DFT results

Calculations on HgAu2F8 [P4/mcc, no. 124] with r²SCAN shifted to the HSE06 gap yield a n(E ⊥ c) at 589 nm of 1.71 and a c-axis refractive index at 589 nm of 1.82.
With r²SCAN+rVV10, we obtain for LiTlPuCl5 [C2/c] a ΔHf of -2.04 eV atom⁻¹.
Calculations on KLiTcBr6 [P-31c] with r²SCAN+rVV10 yield a net spin moment of 0.00 μB per atom.
With r²SCAN+rVV10, we obtain for La3RuTe [Pnma, no. 62] a PDOS(EF) of lanthanum 5d orbitals per eV per atom of La of 0.96, a PDOS(EF) of lanthanum 4f orbitals per eV per atom of La of 0.096, a PDOS(EF) of ruthenium 4d orbitals per eV per atom of Ru of 0.25, a PDOS(EF) of tellurium 5s orbitals per eV per atom of Te of 0.010 and a PDOS(EF) of tellurium 5p orbitals per eV per atom of Te of 0.081.
Calculations on Ti4GeSb2 [I4/mcm, no. 140] with r²SCAN (remark: metallic, and in good metals electrons carry most of the heat) yield a Pugh's ratio B/G of 1.61, a vl of 5.11 km s⁻¹, a shear sound velocity of 2.98 km s⁻¹, a vm of 3.31 km s⁻¹, a θD of 369 K and a minimum lattice thermal conductivity of 0.86 W/m-K.
Calculations on LaYGeCl2 [P3m1, no. 156] with r²SCAN+rVV10 shifted to the HSE06 gap yield a refractive index in the long-wavelength limit of 3.23, an optical permittivity ε_opt of 10.5, a 589 nm refractive index of 2.33, a long-wavelength birefringence of 0.765, a Δn(589 nm) of 1.282 and a photon energy hν at the 1 per micron onset of direct absorption of 0.96 eV.
Calculations on Na4CePu3S8 [R-3m, no. 166] with r²SCAN yield a ΔHf of -1.98 eV atom⁻¹.
With r²SCAN, we obtain for Ra2Lu(BO3)2Cl [P21/m] a magnitude of the Cl quadrupole coupling constant of 2.26 MHz and a highest-frequency Cl NQR line of 1.28 MHz.
Calculations on SiP4H8 [P21/c, no. 14] with r²SCAN+rVV10 yield a Pugh's ratio B/G of 1.78, a vl of 3.02 km s⁻¹, a shear sound velocity of 1.71 km s⁻¹, a vm of 1.90 km s⁻¹, a θD of 232 K and a minimum lattice thermal conductivity of 0.60 W/m-K.
With r²SCAN, we obtain for PdSe2 [Pbcn] a ħω_p (intraband, unscreened) of 2.63 eV, a minimum Drude plasma frequency over polarization directions of 2.52 eV, a lowest bulk plasmon energy of 19.31 eV, a localised surface plasmon Q factor (−ε1/ε2) for 633 nm light of 0.25, a solar absorptance αs (opaque) of 42 % and a fraction of daylight transmitted by a 10-nm-thick film of 36 %.
With r²SCAN+rVV10, we obtain for SrCaCdBi2 [Cmc21] an electron effective mass me* along the b direction of 0.042 m_e, an effective electron mass in the c direction of 0.10 m_e and a me* along a of 0.10 m_e.
With r²SCAN+U, we obtain for nickel ultraphosphate [P-1, no. 2] a calculated energy gap of 4.61 eV.
Calculations on Li2ZnSn2 [I41/amd] with r²SCAN yield a worst-axis resistivity scaling figure of merit ρ0 × λ of 85.5 ×10⁻¹⁶ Ω m².
With r²SCAN, we obtain for ZnAuF6 [P21/c, no. 14] an elastic tensor component C44 of 9.3 GPa, an elastic tensor component C55 of 10.5 GPa, an elastic tensor component C66 of 52.7 GPa, an elastic tensor component C15 of 0.8 GPa, an elastic tensor component C25 of 1.6 GPa and an elastic tensor component C35 of 3.8 GPa.
Calculations on BaBiSe3 [P212121, no. 19] with r²SCAN+rVV10 yield a calculated energy gap of 0.93 eV. In experiments on it, the band gap is 0.9 eV (orthorhombic BaBiSe3 type, powder, 300 K, diffuse reflectance).
With r²SCAN, we obtain for La2AgS4 [P21/c, no. 14] an Ag 4d electron count per atom (filled states) of 9.8, a normalized first moment of the occupied Ag 4d projected density of states about the VBM of -3.53 eV, a La 5d electron count per atom (filled states) of 1.8, a La 4f electron count per atom (filled states) of 0.2, a normalized first moment of the occupied La 4f projected density of states about the VBM of -1.48 eV and a S 3p electron count per atom (filled states) of 4.7.